Calculated properties

PET-MAD-S 1.6 (machine-learned potential) run on NbTaO5 in I4mm finished: lowest zone-centre optic mode frequency (negative when imaginary) = -183.4 1/cm
Tersoff (force field) run on ordered Ge0.125Si0.875 in C2/m finished: volume per atom = 20.3 Å3/atom
revTPSS run on TiC in P63mc finished: density of states within about 0.2 eV of the Fermi energy = 0.126 states/eV per atom
MACE-MPA-0 (machine-learned potential) run on V2CrNbTa2C4 in Pm finished: Voigt–Reuss–Hill shear modulus = 120.3 GPa, Young's modulus (Voigt–Reuss–Hill average) = 314.5 GPa, Poisson's ratio (Hill) = 0.307, longitudinal wave velocity of the polycrystalline aggregate = 6.704 km s⁻¹, transverse sound velocity v_t of the polycrystalline aggregate = 3.539 km s⁻¹, Debye temperature Θ_D from the average sound velocity = 524.1 K
rSCAN run on AlGaIn4As6 in Cm finished: CBM effective mass = 0.03 m_e
PBEsol run on InSb in Pmmn finished: volume per atom = 26.8 Å3/atom; vs lab value: InSb (F-43m): volume = 34.12 Å³/atom (diffraction)
GW (G₀W₀@PBE) run on PtHfSe4 in P2/m finished: calculated energy gap = 0.57 eV
PBEsol run on ZrSi2 in Fddd, +1.5% (001) biaxial strain finished: calculated energy gap = 0.00 eV; vs lab value: unstrained ZrSi2 (Cmcm): band gap = 0 eV (metallic, no gap)
GFN1-xTB (tight binding) run on WS3 in Pm-3m finished: density of states within about 0.2 eV of the Fermi energy = 0.406 states/eV per atom, Fermi velocity averaged over the Fermi surface = 2.751 10⁵ m/s, relative total energy (P6/mmm phase taken as zero) = -3.30 meV per atom
PBE run on PbRbI2Br in P4/mmm (remark: doubtful: it includes the strain energy of another functional's geometry) finished: ΔH_f = -1.15 eV atom⁻¹
PBEsol run on SnMo2TiTe8 in C2/m finished: mean distance between the tellurium site and the 3 closest atoms = 2.784 Å
LDA run on ordered WS0.25Se1.75 in Pm, under +1.2% shear between [010] and [001] (remark: doubtful) finished: CBM effective mass = 0.44 m_e
GFN1-xTB (tight binding) run on MoTiS4 in P-6m2 (remark: doubtful: it relaxed to a cell whose proportions differ from the given one's by over 8%) finished: elastic tensor component C33 = 80.05 GPa, elastic tensor component C44 = 3.78 GPa, Poisson's ratio (Hill) = 0.345
LDA run on cubic SrTiO3 in Pm-3m, -2% biaxial strain in the (111) plane finished: volume per atom = 11.2 Å3/atom; vs lab value: unstrained SrTiO3 (Pm-3m): volume = 11.85 Å³/atom (diffraction)
PBEsol run on KCsBrI in P4mm finished: Voigt–Reuss–Hill shear modulus = 4.79 GPa, Young's modulus (Voigt–Reuss–Hill average) = 12.40 GPa, elastic tensor component C11 = 20.18 GPa, elastic tensor component C12 = 13.40 GPa, elastic tensor component C13 = 4.07 GPa
PBEsol run on rhombohedral BaTiO3 in R3m, -1% biaxial strain in the (0001) plane finished: volume per atom = 12.6 Å3/atom; vs lab value: unstrained BaTiO3 (R3m): volume = 12.84 Å³/atom (diffraction)